Simulation summary

Hf₃CN₂ (space group P3̄m1, No. 164) was studied in PET-OMAD-S (machine-learned potential), where its shear modulus (Hill average) equals 165.0 GPa, its Young's modulus (Hill average) equals 406.2 GPa, its elastic constant C11 equals 462.5 GPa, its elastic constant C12 equals 134.0 GPa, its elastic constant C13 equals 161.8 GPa and its elastic constant C33 equals 425.9 GPa.
WGa₃Sc₃O₁₂ (space group R3, No. 146) was studied in PET-MAD-S 1.6+D3(BJ) (machine-learned potential), where its shear modulus (Hill average) equals 74.85 GPa, its Young's modulus (Hill average) equals 195.0 GPa, its elastic constant C11 equals 235.4 GPa, its elastic constant C12 equals 97.16 GPa, its elastic constant C13 equals 127.5 GPa and its elastic constant C33 equals 340.2 GPa.
WTaCN (space group P6̄, No. 174) was studied in PET-OMat-S (machine-learned potential), where its shear modulus (Hill average) equals 147.9 GPa, its Young's modulus (Hill average) equals 382.7 GPa, its elastic constant C11 equals 477.2 GPa, its elastic constant C12 equals 253.9 GPa, its elastic constant C13 equals 168.3 GPa and its elastic constant C33 equals 657.3 GPa.
Ti₄Si₃Ge (space group Fmmm, No. 69) was studied in MACE-MPA-0 (machine-learned potential), where its shear modulus (Hill average) equals 42.45 GPa, its Young's modulus (Hill average) equals 113.8 GPa, its Poisson's ratio (Hill average) equals 0.340, its longitudinal speed of sound in a polycrystal equals 6.010 km/s, its transverse speed of sound in a polycrystal equals 2.958 km/s and its elastic Debye temperature equals 401.8 K.
PdCoMn₂Ge₂ (space group P6̄m2, No. 187) was studied in MACE-MPA-0 (machine-learned potential), where its shear modulus (Hill average) equals 44.02 GPa, its Young's modulus (Hill average) equals 118.8 GPa, its elastic constant C11 equals 243.3 GPa, its elastic constant C12 equals 148.5 GPa, its elastic constant C13 equals 66.31 GPa and its elastic constant C33 equals 176.7 GPa.
Measurements on Mg2Si (Fm-3m) find a shear modulus of 47.6 GPa (Voigt average from measured stiffnesses), a Young's modulus of 120 GPa (antifluorite), a C11 of 121 GPa (300 K), a C12 of 22 GPa, a C44 of 46.4 GPa (sound velocities) and a Poisson's ratio of 0.18. Within DFT-PBEsol, cubic Mg₂Si is found to have a shear modulus (Hill average) of 46.33 GPa, a Young's modulus (Hill average) of 109.2 GPa, an elastic constant C11 of 119.2 GPa, an elastic constant C12 of 25.25 GPa, an elastic constant C44 of 45.91 GPa and a Poisson's ratio (Hill average) of 0.178.
Sn2SbBr (space group P-6m2) (on the lattice of Sn2SbCl) was studied in PET-OMAD-S (machine-learned potential), where its shear modulus (Hill average) equals 11.66 GPa, its Young's modulus (Hill average) equals 32.32 GPa, its elastic constant C11 equals 54.07 GPa, its elastic constant C12 equals 40.19 GPa, its elastic constant C13 equals 45.84 GPa and its elastic constant C33 equals 55.56 GPa.
Within SevenNet-0 (machine-learned potential), Cd₃Al₃InSc₂O₁₂ (space group Cm, No. 8) is found to have a shear modulus (Hill average) of 36.94 GPa, a Young's modulus (Hill average) of 102.5 GPa, a Poisson's ratio (Hill average) of 0.387, a longitudinal speed of sound in a polycrystal of 6.202 km/s, a transverse speed of sound in a polycrystal of 2.665 km/s and an elastic Debye temperature of 387.5 K.
Within PET-MAD-S 1.6 (machine-learned potential), InBi₃N₄ (space group Pm3̄m, No. 221) is found to have a shear modulus (Hill average) of 77.73 GPa, a Young's modulus (Hill average) of 198.3 GPa, an elastic constant C11 of 269.5 GPa, an elastic constant C12 of 86.19 GPa and an elastic constant C44 of 69.64 GPa.
Within SevenNet-l3i5 (machine-learned potential), VWRu₂O₈ (space group Cmmm, No. 65) is found to have a shear modulus (Hill average) of 72.90 GPa, a Young's modulus (Hill average) of 197.4 GPa, a Poisson's ratio (Hill average) of 0.354, a longitudinal speed of sound in a polycrystal of 6.766 km/s, a transverse speed of sound in a polycrystal of 3.219 km/s and an elastic Debye temperature of 483.1 K.
Cs2AgYCl6 (space group P4/mmm) was studied in PET-MAD-S 1.6 (machine-learned potential), where its shear modulus (Hill average) equals 11.48 GPa, its Young's modulus (Hill average) equals 29.36 GPa, its elastic constant C11 equals 62.38 GPa, its elastic constant C12 equals 15.42 GPa, its elastic constant C13 equals 7.23 GPa and its elastic constant C33 equals 29.96 GPa.
IrRh4Al5 (space group P4/m) was studied in PET-OMat-S (machine-learned potential), where its shear modulus (Hill average) equals 94.31 GPa, its Young's modulus (Hill average) equals 243.9 GPa, its elastic constant C11 equals 318.4 GPa, its elastic constant C12 equals 123.7 GPa, its elastic constant C13 equals 146.1 GPa and its elastic constant C33 equals 300.0 GPa.
Ti3Mo3Co7 (space group R3m) was studied in EAM (force field), where its shear modulus (Hill average) equals 67.35 GPa, its Young's modulus (Hill average) equals 177.6 GPa, its elastic constant C11 equals 290.3 GPa, its elastic constant C12 equals 126.0 GPa, its elastic constant C13 equals 97.84 GPa and its elastic constant C33 equals 249.8 GPa.
Within PET-OMat-S (machine-learned potential), InAu (space group P4/mmm, No. 123) (initial structure: P4/mmm) is found to have a shear modulus (Hill average) of 3.78 GPa, a Young's modulus (Hill average) of 11.13 GPa, an elastic constant C11 of 71.98 GPa, an elastic constant C12 of 56.30 GPa, an elastic constant C13 of 56.82 GPa and an elastic constant C33 of 111.1 GPa.
Within MACE-MPA-0 (machine-learned potential), In3Al3N2As4 (space group P3m1) is found to have a shear modulus (Hill average) of 19.41 GPa, a Young's modulus (Hill average) of 53.47 GPa, an elastic constant C11 of 89.32 GPa, an elastic constant C12 of 66.07 GPa, an elastic constant C13 of 53.02 GPa and an elastic constant C33 of 136.6 GPa.
PtTiSi (space group F4̄3m, No. 216) was studied in PET-OMat-S+D3(BJ) (machine-learned potential), where its shear modulus (Hill average) equals 74.07 GPa, its Young's modulus (Hill average) equals 194.2 GPa, its elastic constant C11 equals 242.6 GPa, its elastic constant C12 equals 135.8 GPa, its elastic constant C44 equals 92.16 GPa and its Poisson's ratio (Hill average) equals 0.311.
TaLaO₄ (space group C2/c, No. 15) (using the YTaO₄ cell parameters) was studied in DFT-PBE, where its shear modulus (Hill average) equals 70.39 GPa, its Young's modulus (Hill average) equals 189.3 GPa, its Poisson's ratio (Hill average) equals 0.345, its longitudinal speed of sound in a polycrystal equals 5.927 km/s and its transverse speed of sound in a polycrystal equals 2.883 km/s.
Within PET-OMAD-S (machine-learned potential), Mg₅Se₄Te (space group I4̄m2, No. 119) is found to have a shear modulus (Hill average) of 12.74 GPa, a Young's modulus (Hill average) of 34.81 GPa, an elastic constant C11 of 64.74 GPa, an elastic constant C12 of 28.86 GPa, an elastic constant C13 of 37.95 GPa and an elastic constant C33 of 51.30 GPa.
Within MACE-MPA-0 (machine-learned potential), Fe₄Zr₃Sb₂ (space group P6̄2m, No. 189) is found to have a shear modulus (Hill average) of 53.34 GPa, a Young's modulus (Hill average) of 138.6 GPa, an elastic constant C11 of 169.7 GPa, an elastic constant C12 of 74.57 GPa, an elastic constant C13 of 92.39 GPa and an elastic constant C33 of 178.0 GPa.
Al₂AsSb (space group P4̄m2, No. 115) was studied in PET-OMat-S (machine-learned potential), where its shear modulus (Hill average) equals 32.72 GPa, its Young's modulus (Hill average) equals 82.46 GPa, its elastic constant C11 equals 107.1 GPa, its elastic constant C12 equals 22.74 GPa, its elastic constant C13 equals 42.12 GPa and its elastic constant C33 equals 87.74 GPa.
NiPb3P4 (space group I-42m) was studied in MACE-MPA-0 (machine-learned potential), where its shear modulus (Hill average) equals 5.74 GPa, its Young's modulus (Hill average) equals 16.59 GPa, its elastic constant C11 equals 55.39 GPa, its elastic constant C12 equals 49.86 GPa, its elastic constant C13 equals 47.52 GPa and its elastic constant C33 equals 60.32 GPa.
pyrochlore Sn₂Lu₂O₇ was studied in DFT-PBEsol, where its shear modulus (Hill average) equals 98.52 GPa, its Young's modulus (Hill average) equals 250.7 GPa, its elastic constant C11 equals 336.1 GPa, its elastic constant C12 equals 107.2 GPa and its elastic constant C44 equals 89.13 GPa.
Within PET-OMat-S (machine-learned potential), NiMn₃ (space group Pm3̄m, No. 221) (remark: not the ground state) is found to have a shear modulus (Hill average) of 90.61 GPa, a Young's modulus (Hill average) of 228.6 GPa, an elastic constant C11 of 220.6 GPa, an elastic constant C12 of 129.3 GPa and an elastic constant C44 of 142.9 GPa.
Within DFT-PBEsol, marcasite-type FeSe2 (space group Pnnm) is found to have a shear modulus (Hill average) of 102.9 GPa and a Young's modulus (Hill average) of 247.7 GPa.
Within revPBE+D3(BJ), wurtzite AlP (space group P6₃mc, No. 186) is found to have a shear modulus (Hill average) of 44.62 GPa, a Young's modulus (Hill average) of 115.2 GPa, an elastic constant C11 of 157.8 GPa, an elastic constant C12 of 66.17 GPa and an elastic constant C13 of 48.84 GPa.
Within MACE-MPA-0 (machine-learned potential), Zr₂LaKO₆ (space group Pmm2, No. 25) is found to have a shear modulus (Hill average) of 61.94 GPa, a Young's modulus (Hill average) of 160.6 GPa, a Poisson's ratio (Hill average) of 0.296, a longitudinal speed of sound in a polycrystal of 6.451 km/s, a transverse speed of sound in a polycrystal of 3.472 km/s and an elastic Debye temperature of 470.6 K.
ScGa5N6 (space group Cm) was studied in GFN1-xTB (tight binding), where its shear modulus (Hill average) equals 40.32 GPa, its Young's modulus (Hill average) equals 107.0 GPa, its Poisson's ratio (Hill average) equals 0.326, its longitudinal speed of sound in a polycrystal equals 5.405 km/s, its transverse speed of sound in a polycrystal equals 2.744 km/s and its elastic Debye temperature equals 396.2 K.
Within PBEsol+D3, cubic perovskite SnCsBr₃ is found to have a shear modulus (Hill average) of 12.82 GPa, a Young's modulus (Hill average) of 33.19 GPa, an elastic constant C11 of 61.95 GPa, an elastic constant C12 of 9.41 GPa, an elastic constant C44 of 7.57 GPa and a Poisson's ratio (Hill average) of 0.294.
TaTiGe2 (space group Immm) was studied in MACE-MPA-0 (machine-learned potential), where its shear modulus (Hill average) equals 62.74 GPa, its Young's modulus (Hill average) equals 168.0 GPa, its highest zone-centre vibration of the computed cell equals 256.9 cm⁻¹, its Poisson's ratio (Hill average) equals 0.339, its longitudinal speed of sound in a polycrystal equals 5.232 km/s and its transverse speed of sound in a polycrystal equals 2.583 km/s.
Within DFT-PBE, MgGeN₂ (space group P3m1, No. 156) is found to have a shear modulus (Hill average) of 69.71 GPa, a Young's modulus (Hill average) of 176.8 GPa, an elastic constant C11 of 234.7 GPa, an elastic constant C12 of 88.47 GPa, an elastic constant C13 of 58.96 GPa and an elastic constant C33 of 262.8 GPa.
Within SevenNet-0 (machine-learned potential), BaKI₂Br (space group P4/mmm, No. 123) is found to have a shear modulus (Hill average) of 5.14 GPa, a Young's modulus (Hill average) of 14.40 GPa, an elastic constant C11 of 47.72 GPa, an elastic constant C12 of 16.50 GPa, an elastic constant C13 of 12.74 GPa and an elastic constant C33 of 38.36 GPa.
Within PET-OMAD-S (machine-learned potential), ZrHfN₂ (space group P6̄m2, No. 187) is found to have a shear modulus (Hill average) of 149.2 GPa, a Young's modulus (Hill average) of 369.7 GPa, an elastic constant C11 of 445.1 GPa, an elastic constant C12 of 149.4 GPa, an elastic constant C13 of 119.1 GPa and an elastic constant C33 of 457.6 GPa.